First-principles data

- PbAs2O6 in P-31m, (11-20) surface, 5.0 Å film: SevenNet-l3i5 (machine-learned potential) specific surface energy 0.42 J m-2
- TiNb2MoSi8 in C222: AM05 density of states within about 0.4 eV of the Fermi energy 0.369 states/eV per atom
- Pd4Pt2Ge3 in Amm2: rSCAN (remark: doubtful: it includes the strain energy of another functional's geometry) formation energy -0.51 eV/atom
- Ag3Cu3Sn2 in Pmm2: PBE+D3 density of states within about 0.4 eV of the Fermi energy 0.266 states/eV per atom
- GeSb2Se2Te2 in R3m, sheet, 1 layer: TPSS (remark: doubtful) ionization potential 4.89 eV
- ordered Ta0.5Nb0.5P2 in Cm: PBEsol cell parameter a 8.823 Å, b 3.245 Å, c 7.479 Å
- CdO in Fm-3m: PBE volume per atom 13.7 A^3/atom; vs expt.: volume 12.95 Å³/atom (diffraction)
- TiTaN(100) surface in Cmmm, d_slab = 7.0 Å: PBEsol electron work function 3.04 eV
- ordered Cd2Sn0.5Si0.5O4 in P2/m: PBEsol calculated density 7.251 g/cm3, average nearest-neighbor distance ⟨dNN⟩ 2.038 Å, cell parameter a 5.533 Å, b 3.069 Å, c 9.773 Å, conventional-cell β 91.79 deg
- MgIn3(100) surface in I4/mmm, d_slab = 11.5 Å: PBE+D3(BJ) electron work function 3.95 eV
- ordered Zr0.5Ti0.5O2(100) surface in C2/m, d_slab = 6.1 Å: revPBE conduction band minimum below the vacuum level 3.93 eV
- W2MoS5Se in Cm, 2D form, layer number N = 1: r2SCAN+D3(BJ) conduction-band effective mass 0.38 mₑ